Calculated properties

Formula  Symmetry  System  Method  Remark  Result  experimental value
Ba2HgB2O6  Aea2, orthorhombic  (001) facet  r²SCAN  may be polar  γ_surf 0.54 J/m^2  -
BiHg4Sr4K8Sb3As4  Pm, monoclinic  -  r2SCAN+rVV10  -  elastic shear modulus 17 GPa; Young's modulus E 41 GPa  -
LiHgTiNbO6  Pc  -  HSE  -  optical permittivity ε_opt 5.30; minimum optical phonon frequency at q = 0 50 cm-1; highest Γ-point phonon frequency including LO–TO splitting 871 cm-1  -
InAu3Ag3  Imm2, orthorhombic  (001) facet  r²SCAN  -  γ_surf 0.71 J/m^2  -
In4S5  I4/m, tetragonal  -  r2SCAN+rVV10  -  ω_p,a 3.17 eV; ħω_p,b 3.17 eV; c-axis plasma energy ħω_p 5.10 eV; maximum directional plasma frequency ω_p,max 5.10 eV  -
Al3CuDy  I4mm, tetragonal  -  r²SCAN  4f moments left out  magnetization M 0.00 Bohr magnetons per atom  -
Al7Ga3Mo2  P321, trigonal  -  r²SCAN  -  ρ_calc 5.38 g/cm^3; cohesive energy 3.96 eV per atom; total DOS at the Fermi energy 0.166 per eV per atom  -
ZnSb2  C2/c  -  r²SCAN  -  Λ_50 at room temperature (phonon BTE, r2SCAN) 154.6 nm; four-phonon (4ph) share of scattering among the phonons responsible for heat transport at room temperature from the Peierls–Boltzmann equation in r2SCAN 12.5 %  -
ZrN  R-3m, rhombohedral  -  r²SCAN  -  formation energy from the elements -1.92 eV per atom  ZrN (Fm-3m): formation enthalpy -368.4 kJ/mol, or -1.909 eV/atom (298 K)
GaZn2PN4  I-42m, tetragonal  -  HSE  -  formation energy from the elements -0.47 eV per atom  -
CmTiMoO6  Pna21, orthorhombic  -  r2SCAN+U  -  maximum local moment m_max 6.40 μ_B; magnetic polarization J 0.00 T; energy gain of the FM state over the most stable alternative spin configuration -18 meV per magnetic atom  -
Ta2B2C  R-3m, rhombohedral  -  r²SCAN  -  α²F-weighted log-average phonon energy from r2SCAN 25.4 meV; clean-limit London penetration depth (r2SCAN) 39 nm; coherence length ξ of the defect-free superconductor calculated with the r2SCAN functional 99 nm; Fermi-surface variation of the superconducting energy gap Δ calculated with r2SCAN 35 %; λ_ep⟨(ħω)²⟩ with the r²SCAN functional 1284 meV²; thermodynamic critical magnetic field at 0 K 65 mT  -
SnNb5TiTe  Fmmm, orthorhombic  -  r2SCAN+rVV10  -  computed bandgap 0.00 eV  -
MoPrN3  I41, tetragonal  temperature: 300  r²SCAN  -  four-phonon (4ph) share of scattering among the phonons responsible for heat transport at room temperature from the Peierls–Boltzmann equation in r2SCAN 6.4 %; Λ_50 at room temperature (phonon BTE, r2SCAN) 43.5 nm  -
ZnCdCu4O8  I-4m2, tetragonal  -  r²SCAN  -  bulk modulus 76 GPa  -
wurtz-kesterite ZnAg2SiS4  -  -  r2SCAN+rVV10  -  ρ_calc 4.42 g/cm^3; formation energy with respect to competing phases -12 meV/atom; cohesive energy 3.73 eV per atom  density 4.366 g/cm³ (monoclinic, calculated from X-ray cell)
scheelite-type WPbO4  I41/a, tetragonal  -  r2SCAN+U  -  volume 15.1 Å3/atom  volume 14.91 Å³/atom (1 K, diffraction)
Mg2Si3O8  C2/m, monoclinic  -  r²SCAN  -  volume 9.0 Å3/atom  -
BiSiBO5  P31  -  r2SCAN with the gap of HSE06, with independent particles  -  largest principal static electronic refractive index n(0) 1.99; E_0 (Wemple-DiDomenico model) 9.1 eV  -
BiIn2K2Sb  C2/m, monoclinic  -  r2SCAN+rVV10  only rough, in a semimetal  principal plasma energy ratio ħω_p,mid/ħω_p,max 0.60  -
PbSr2  Pnma, orthorhombic  -  HSE  -  magnetization M 0.00 Bohr magnetons per atom  -
(PH4)Cl·3HF  P1, triclinic  -  HSE  -  computed smallest valence-to-conduction band separation at the same k-point 7.17 eV  -
Al3GaN4  I-42m, tetragonal  -  HSE  -  computed bandgap 4.61 eV  Al0.75Ga0.25N (alloy, wurtzite, P63mc): band gap 5.25 eV (film, 300 K, deep-UV photoluminescence)
Zn3Ni13O16  P4/mmm  -  r2SCAN+U  -  maximum local moment m_max 1.66 μ_B; magnetic polarization J 0.00 T; energy gain of the FM state over the most stable alternative spin configuration -107 meV per magnetic atom  -
Er2BiThO4  P4/mmm  -  r²SCAN  -  ρ_calc 9.78 g/cm^3; formation energy with respect to competing phases 28 meV/atom; total DOS at the Fermi energy 0.07 per eV per atom  -
ZnNH2F  Pna21, orthorhombic  -  r²SCAN  -  optical permittivity ε_opt 2.66; minimum optical phonon frequency at q = 0 66 cm-1; highest Γ-point phonon frequency including LO–TO splitting 3501 cm-1; average polar-mode frequency ⟨ω⟩ 170 cm-1  -
NaBO2  R-3c, rhombohedral  temperature: 300  Boltzmann equation in r2SCAN  -  orientationally averaged κ_lat at room temperature from r2SCAN 1.25 W m-1 K-1; minimum principal component of κ_ph(300 K) from the BTE at the r²SCAN level 1.15 W m-1 K-1; max-to-min anisotropy ratio of the phonon thermal conductivity at room temperature from r²SCAN BTE calculations 1.13; mean ratio of phonon line width to phonon frequency at room temperature (DFT-BTE, r2SCAN) 5.90 %; ratio of coherence conductivity κ_c to total lattice thermal conductivity κ_L at room temperature (BTE with the r2SCAN functional) 36.00 %  -
Si2Te3  C2/c, monoclinic  (100) facet  r²SCAN  -  ionization energy 5.30 eV  -
BiZnPd6  P4/mmm, tetragonal  -  the Boltzmann equation for a metal (on r2SCAN's electron-phonon coupling, with PBEsol's spin-orbit correction)  -  electron MFP at room temperature (r²SCAN, incl. SOC correction if any) 6.4 nm; phonon-limited electrical resistivity at room temperature (r2SCAN, including any spin-orbit correction) 35.01 micro-ohm cm; electrical resistivity of a square nanowire 8 nm wide at room temperature (r2SCAN, with any SOC correction) 45.3 micro-ohm cm; electron momentum relaxation time at room temperature (Drude model) 11.5 fs; ratio of worst-direction to best-direction resistivity in r2SCAN, after any SOC correction 1.10; ρ_ph(300 K) along the best-conducting direction (r2SCAN, SOC-corrected where applicable) 32.81 micro-ohm cm  -
Al4YNaSi4  P4/mmm, tetragonal  non-spin-polarized  r²SCAN  -  formation energy from the elements -0.15 eV per atom  -
TiPt2O6  P42/mnm, tetragonal  -  r2SCAN+U, quasi-harmonic to first order  -  directionally averaged coefficient of linear thermal expansion α_L at room temperature from r2SCAN+U 3.3 ppm/°C; average linear CTE (300–1000 K, r2SCAN+U) 4.7 ppm/°C; average Grüneisen parameter at room temperature (r2SCAN+U) 0.88; isochoric thermal pressure coefficient γ_V at room temperature from r2SCAN with a Hubbard U correction 2.42 MPa/K  -
La4Ni5Cu2  P2/m  -  r²SCAN  -  ρ_calc 7.47 g/cm^3; formation energy with respect to competing phases 39 meV/atom; cohesive energy 4.47 eV per atom; total DOS at the Fermi energy 0.47 per eV per atom  -